[GGA-PBEsol] Zr₅RuAl₄ in P4/mmm: lowest optical phonon frequency at Γ (imaginary shown as negative) = 40.60 cm⁻¹, 300 K lattice-scattering resistivity in the basal plane = 47.33 μΩ cm, phonon-limited resistivity along the c axis at 300 K = 166.3 μΩ cm, electron-phonon coupling constant λ = 0.935, mean free path of electrons at 300 K = 2.701 nm
[GGA-PBEsol] ordered Hf₀.₅Zr₀.₅RhAs in R3m (remark: without LO-TO splitting): highest-frequency Γ mode without LO–TO splitting = 231 cm⁻¹
[mBEEF] Sn2GeSi in P3m1: average DOS within approximately ±0.2 eV of the Fermi level = 0.189 states/eV per atom, average vF = 4.212 10⁵ m/s
[GGA-PBEsol] BeHg₄Te₅ in I-4 (remark: without LO-TO splitting): highest-frequency Γ mode without LO–TO splitting = 420 cm⁻¹
[HSE] Pb₄SnS₅ in C2/m: calculated Eg = 0.58 eV; vs experiment: Pb0.8Sn0.2S (alloy, Pnma): band gap = 1.22 eV (295 K, diffuse reflectance)
[GGA-PBEsol] CsYCdI₆ in P312 (remark: without LO-TO splitting): highest-frequency Γ mode without LO–TO splitting = 173 cm⁻¹
[PET-OMAD-S (machine-learned potential)] BaP₂B₂O₇ in R-3m: volume per atom = 12.1 Å³/atom
[HSEsol] ordered YNi₄Sn₀.₅Ge₀.₅ in Immm: average DOS within approximately ±0.4 eV of the Fermi level = 0.456 states/eV per atom, ΔE_mix vs. Cmmm YNi₄Sn and Cmmm YNi₄Ge = 5.175 meV per atom